DFT results

Calculations on Ag2AuCoO4 (Pm) with LDA (remark: doubtful: it includes the strain energy of another functional's geometry) yield a formation energy of -0.4 eV per atom. Calculations on CaPbF6 (calcium hexafluoroplumbate(IV)) (R-3, No. 148) with r²SCAN (remark: doubtful) yield a hole mass (harmonic mean over directions) of 3.630 m_e. With N12, we obtain for ScCuSe2 (R-3m, No. 166) a computed smallest direct gap of 1.470 eV. Calculations on LaCo2In2B (P4/mmm, No. 123) with r²SCAN yield a volume of 17 Å³ per atom. With HSE06, we obtain for WTi2C3 (Cm, No. 8) a density of states within about 0.2 eV of the Fermi level of 0.181 states/eV per atom. With WC, we obtain for BaS2 (barium disulfide) (Immm, No. 71) (+2.4% (010) biaxial strain) an energy relative to the unstrained cell of 8.179 meV/atom and a mean in-plane stress, positive in tension of 1.772 GPa. With EV93, we obtain for CaCdSe2 (R-3m) (remark: doubtful) a hole mass (harmonic mean over directions) of 0.499 m_e. With HSE06, we obtain for TiRu6Rh (Fm-3m, No. 225) a computed band gap of 0.0 eV. Calculations on AlBiSe (P2_1/m, No. 11) (under uniaxial strain of +1.2% in the [010] direction) with HSE06+D3(BJ) yield a computed band gap of 0.9 eV. With PET-MAD-S 1.6 (machine-learned potential), we obtain for Hg6SSeTe4 (P3m1, No. 156) a volume of 33 Å³ per atom. With LDA, we obtain for ordered HfS0.5SeTe0.5 (P3m1, No. 156) a density of states within about 0.2 eV of the Fermi level of 0.221 states/eV per atom. Calculations on double perovskite Ba2ScSbO6 with HSE06 yield a computed band gap of 5.3 eV. When it is measured, the band gap is 4.2 eV (powder, diffuse reflectance). Calculations on alpha-elemental nitrogen (Pa-3, No. 205) (at 1.5 GPa) with SevenNet-0+D3(BJ) (machine-learned potential) (remark: without LO-TO splitting) yield a highest zone-center phonon of 2434 cm⁻¹. As measured, N2 (Pa-3) at ambient pressure has a highest zone-centre phonon of 2328 cm⁻¹ (Raman). Calculations on Cu2AuIn (P4/mmm) with GGA-PBEsol yield a density of states within about 0.2 eV of the Fermi level of 0.271 states/eV per atom, a mean Fermi velocity of 11.34 10⁵ m/s, a shear modulus (Hill average) of 35.78 GPa, a Young's modulus (Hill average) of 98.82 GPa, an elastic constant C11 of 190.1 GPa and an elastic constant C12 of 98.20 GPa. Calculations on Al5P4As (Imm2) with PET-OMat-S+D3(BJ) (machine-learned potential) yield a lowest optical phonon at the zone centre (negative if imaginary) of 85.56 cm⁻¹, a mean lattice thermal conductivity at 300 K of 40.88 W/(m K) and a mean lattice thermal conductivity at 300 K with a single isotope of each element of 40.88 W/(m K). Calculations on SnPtS4 (P-3m1, No. 164) with rev-vdW-DF2 yield a lowest optical phonon at the zone centre (negative if imaginary) of 30.81 cm⁻¹. With LAK, we obtain for TiPdCuIn (F-43m) a formation energy of -0.3 eV per atom. With r²SCAN, we obtain for InB3As2Sb2 (P-4m2) a volume of 19 Å³ per atom. With GGA-PBEsol, we obtain for NbP4 (C2/c, No. 15) a density of states within about 0.2 eV of the Fermi level of 0.417 states/eV per atom, a shear modulus (Hill average) of 60.10 GPa, a Young's modulus (Hill average) of 156.1 GPa, a Poisson's ratio (Hill average) of 0.298, a longitudinal speed of sound in a polycrystal of 7.027 km/s and a transverse speed of sound in a polycrystal of 3.766 km/s. With HSE06, we obtain for AgCu (R-3m, No. 166) a volume of 15 Å³ per atom. With r²SCAN, we obtain for Zn2SeTe (I-42d) a hole mass (harmonic mean over directions) of 0.298 m_e and an energy relative to the P3m1 structure of -21.44 meV/atom. Calculations on AgIn2PS2 (I-4m2, No. 119) with MACE-MPA-0 (machine-learned potential) yield a formation energy of -0.3 eV per atom. With HSE06, we obtain for zinc blende boron monophosphide (strained +3% in shear between [001] and [110]) a computed smallest direct gap of 3.934 eV. Experiment gives BP (F-43m) a smallest direct gap of 4.25 eV (film, photo- and electroreflectance). With SevenNet-l3i5 (machine-learned potential), we obtain for LiY2RuO6 (P2_1/c, No. 14) (remark: not the ground state) a volume of 12 Å³ per atom.